DFT results

1. titania (TiO2) (Pnma): LDA (remark: doubtful: it includes the strain energy of another functional's geometry) ΔHf -3.32 eV/atom [observed: TiO2 (tetragonal (γ)): formation enthalpy = -944 kJ/mol (298 K)]
2. Al4AsP3 (P63mc): LDA (remark: doubtful: it includes the strain energy of another functional's geometry) ΔHf -0.57 eV/atom
3. Hf4ZrS10 (C2/m): MACE-MPA-0+D3(BJ) (machine-learned potential) ΔHf -1.69 eV/atom
4. Sn2S3Se, sheet: r²SCAN+D3(BJ) ΔHf -0.49 eV/atom
5. InGaNSb (P3m1): LDA (remark: doubtful: it includes the strain energy of another functional's geometry) ΔHf 0.03 eV/atom
6. IrPdGe (P4/nmm): PBE ΔHf -0.24 eV/atom
7. rock-salt MgS (Fm-3m): PET-OMAD-S (machine-learned potential) ΔHf -1.50 eV/atom [observed: formation enthalpy = -345 kJ/mol, or -1.79 eV/atom (298 K, thermochemical tables)]
8. ordered Al0.25Ga0.75As (Cm): MACE-MPA-0 (machine-learned potential) ΔHf -0.39 eV/atom